Computed values

As measured, unstrained CdGeAs2 (I-42d) has a = 5.943 Å. As measured, unstrained CdGeAs2 (chalcopyrite, I-42d) has a density of 5.6 g/cm³ (pycnometric). According to PBEsol, chalcopyrite CdGeAs2 ((110) in-plane biaxial strain of +1.5%) has a lattice parameter a of 5.954 Å, a length of lattice vector c of 11.50 Å, a D_calc of 5.458 g cm⁻³, an average nearest-neighbour interatomic distance of 2.502 Å, a shortest As–neighbor distance in the first coordination shell of 2.461 Å and a d_max from As to its first coordination shell of 2.645 Å. At the r²SCAN+D3(BJ) level, triclinic C4H12F4O2Se2Sn2 (space group P-1, no. 2) shows a lattice parameter a of 5.689 Å, a lattice constant b of 7.560 Å, a length of lattice vector c of 7.849 Å, a D_calc of 3.058 g cm⁻³, an average nearest-neighbour interatomic distance of 1.408 Å and a shortest F–neighbor distance in the first coordination shell of 2.038 Å. According to rev-vdW-DF2, Se3Te2 (space group Cc) (+1.2% biaxial strain in the (001) plane) has a lattice parameter a of 8.849 Å, a lattice constant b of 13.87 Å, a length of lattice vector c of 6.522 Å, a D_calc of 4.620 g cm⁻³, an average nearest-neighbour interatomic distance of 2.523 Å and a shortest Se–neighbor distance in the first coordination shell of 2.455 Å. In experiments on C4H8N10O8 (P-1), a = 5.769, b = 7.321, c = 8.406 Å (single crystal, 296 K, single-crystal X-ray diffraction, on the paper's own axes). At the r²SCAN+D3(BJ) level, C4H8N10O8 (space group P-1) (at 1.5 GPa) shows a lattice parameter a of 5.683 Å, a lattice constant b of 7.119 Å, a length of lattice vector c of 7.834 Å, a D_calc of 2.025 g cm⁻³, an average nearest-neighbour interatomic distance of 1.196 Å and a shortest O–neighbor distance in the first coordination shell of 1.222 Å. According to HSE06, rhombohedral BiVF6 (space group R-3, no. 148) (remark: doubtful: two programs disagree under PBEsol) has a lattice parameter a of 5.736 Å and a length of lattice vector c of 14.54 Å. When unstrained Sn2TiO4 (P42/mbc) is measured, a = 8.492, c = 5.923 Å (X-ray diffraction). At the r2SCAN level, Sn2TiO4 (space group P42/mbc) (+1.5% biaxial strain in the (001) plane) shows a lattice parameter a of 8.669 Å, a length of lattice vector c of 5.901 Å, a D_calc of 5.231 g cm⁻³, an average nearest-neighbour interatomic distance of 2.019 Å, a shortest O–neighbor distance in the first coordination shell of 1.983 Å and a d_max from O to its first coordination shell of 2.229 Å. According to r2SCAN, BaPdRhGe2 (space group F222) (at 0.5 GPa) has a lattice parameter a of 6.287 Å, a lattice constant b of 11.86 Å, a length of lattice vector c of 17.56 Å, a D_calc of 7.487 g cm⁻³, an average nearest-neighbour interatomic distance of 2.640 Å and a shortest Pd–neighbor distance in the first coordination shell of 2.476 Å. Experiment gives HfB12 (Fm-3m) a = 7.377 Å. According to r2SCAN, HfB12 (space group Fm-3m) has a lattice parameter a of 7.369 Å, a D_calc of 5.116 g cm⁻³ and an average nearest-neighbour interatomic distance of 1.754 Å. According to r2SCAN, tetragonal YCu2O4 (space group I41/a, no. 88) has a lattice parameter a of 5.638 Å, a length of lattice vector c of 9.570 Å, a D_calc of 6.113 g cm⁻³, an average nearest-neighbour interatomic distance of 1.949 Å, a shortest Cu–neighbor distance in the first coordination shell of 1.878 Å and a d_max from Cu to its first coordination shell of 1.897 Å. At the r²SCAN+rVV10 level, MoPt2Se5Te (space group Cm) (+0.75% uniaxial strain along [010]) shows a lattice parameter a of 6.151 Å, a lattice constant b of 11.22 Å, a length of lattice vector c of 6.404 Å, a D_calc of 7.998 g cm⁻³, an average nearest-neighbour interatomic distance of 2.483 Å and a shortest Mo–neighbor distance in the first coordination shell of 2.385 Å. At the r2SCAN level, rhombohedral Pb5STe4 (space group R-3m, no. 166) shows a lattice parameter a of 4.542 Å, a length of lattice vector c of 55.55 Å, a D_calc of 7.924 g cm⁻³, an average nearest-neighbour interatomic distance of 3.190 Å, a shortest S–neighbor distance in the first coordination shell of 3.050 Å and a d_max from S to its first coordination shell of 3.050 Å. At the r²SCAN+D3(BJ) level, C4H10Se (space group P1) (+1% biaxial strain in the (010) plane) shows a lattice parameter a of 5.032 Å, a D_calc of 1.615 g cm⁻³, an average nearest-neighbour interatomic distance of 1.142 Å, a shortest C–neighbor distance in the first coordination shell of 1.090 Å and a d_max from C to its first coordination shell of 1.095 Å. At the PBEsol level, hexagonal Sc3Zr3MnSb2 (space group P-62m, no. 189) (P = 2 GPa) shows a lattice parameter a of 7.670 Å, a length of lattice vector c of 3.645 Å, a D_calc of 6.322 g cm⁻³, an average nearest-neighbour interatomic distance of 2.803 Å, a shortest Mn–neighbor distance in the first coordination shell of 2.583 Å and a d_max from Mn to its first coordination shell of 2.583 Å. At the r2SCAN level, monoclinic NbW4Mo2 (space group Cm, no. 8) ((001) in-plane biaxial strain of +3%) shows a lattice parameter a of 18.86 Å, a lattice constant b of 4.634 Å, a length of lattice vector c of 2.691 Å, a D_calc of 14.49 g cm⁻³, an average nearest-neighbour interatomic distance of 2.691 Å and a shortest W–neighbor distance in the first coordination shell of 2.691 Å. At the PBEsol level, tetragonal Fe6Ga2N (space group P4/mmm, no. 123) ((001) in-plane biaxial strain of +1.6%) shows a lattice parameter a of 3.763 Å, a length of lattice vector c of 6.878 Å, a D_calc of 8.331 g cm⁻³, an average nearest-neighbour interatomic distance of 2.149 Å, a shortest Ga–neighbor distance in the first coordination shell of 2.533 Å and a d_max from Ga to its first coordination shell of 2.664 Å. In the lab, C11H24Cl6Ga2Te2 (P-1) shows a = 6.435, b = 13.119, c = 14.261 Å (100 K, X-ray diffraction, on the paper's own axes). At the HSE06+D3 level, triclinic C11H24Cl6Ga2Te2 (space group P-1, no. 2) (P = 1 GPa) shows a lattice parameter a of 6.320 Å, a lattice constant b of 12.19 Å, a length of lattice vector c of 14.23 Å, a D_calc of 2.326 g cm⁻³, an average nearest-neighbour interatomic distance of 1.348 Å and a shortest C–neighbor distance in the first coordination shell of 1.088 Å. Experiment gives V2S3 (phase not stated) a density of 4.7 g/cm³ (specific gravity). According to r2SCAN, rhombohedral V2S3 (space group R-3c, no. 167) has a lattice parameter a of 5.687 Å, a length of lattice vector c of 16.67 Å, a D_calc of 4.227 g cm⁻³ and an average nearest-neighbour interatomic distance of 2.333 Å. As measured, C16H8Br8GaS4Se8 (C2/c) has a = 38.506, b = 7.214, c = 13.084 Å (293 K, X-ray diffraction, on the paper's own axes). According to r²SCAN+D3(BJ), monoclinic C16H8Br8GaS4Se8 (space group C2/c, no. 15) (uniaxial strain ε = +0.5% along [001]) has a lattice parameter a of 38.40 Å, a lattice constant b of 7.144 Å, a length of lattice vector c of 13.10 Å, a D_calc of 3.270 g cm⁻³, an average nearest-neighbour interatomic distance of 1.565 Å and a shortest C–neighbor distance in the first coordination shell of 1.089 Å. At the r²SCAN+D3(BJ) level, trigonal In5Ga3Se8 (space group P3m1, no. 156) shows a lattice parameter a of 3.915 Å, a length of lattice vector c of 33.34 Å, a D_calc of 5.310 g cm⁻³ and an average nearest-neighbour interatomic distance of 2.569 Å. Experimentally, unstrained Lu2S3 (corundum, R-3c) has a density of 6.26 g/cm³. According to HSE06+D3, Lu2S3 (space group R-3m) (+1% biaxial strain in the (0001) plane) has a lattice parameter a of 3.943 Å, a length of lattice vector c of 28.88 Å, a D_calc of 5.717 g cm⁻³, an average nearest-neighbour interatomic distance of 2.635 Å, a shortest Lu–neighbor distance in the first coordination shell of 2.574 Å and a d_max from Lu to its first coordination shell of 2.878 Å. At the PBE+U level, cubic Mn2Hg2OF6 (space group Fd-3m, no. 227) shows a lattice parameter a of 10.86 Å. At the r2SCAN level, AuSi2 (space group Pbca) shows a lattice parameter a of 6.186 Å, a lattice constant b of 6.229 Å, a length of lattice vector c of 10.87 Å, a D_calc of 8.025 g cm⁻³, an average nearest-neighbour interatomic distance of 2.391 Å and a shortest Au–neighbor distance in the first coordination shell of 2.475 Å. Measurements on Nb2C (P-31m) find a = 5.417, c = 4.972 Å (hexagonal). Measurements on Nb2C (Fe2N type, P63/mmc) find a density of 7800 kg/m³. According to r2SCAN, β-Nb2C has a lattice parameter a of 5.430 Å, a length of lattice vector c of 4.945 Å, a D_calc of 7.803 g cm⁻³, an average nearest-neighbour interatomic distance of 2.188 Å, a shortest Nb–neighbor distance in the first coordination shell of 2.185 Å and a d_max from Nb to its first coordination shell of 2.209 Å. In the lab, C18H10Cl2O2S2 (P-1) shows a = 3.861, b = 8.825, c = 11.232 Å (single crystal, 130 K, single-crystal X-ray diffraction, on the paper's own axes). According to HSE06+D3, triclinic C18H10Cl2O2S2 (space group P-1, no. 2) (P = 3 GPa) has a lattice parameter a of 3.626 Å, a lattice constant b of 8.462 Å, a length of lattice vector c of 10.93 Å, a D_calc of 1.959 g cm⁻³, an average nearest-neighbour interatomic distance of 1.261 Å and a shortest O–neighbor distance in the first coordination shell of 1.224 Å.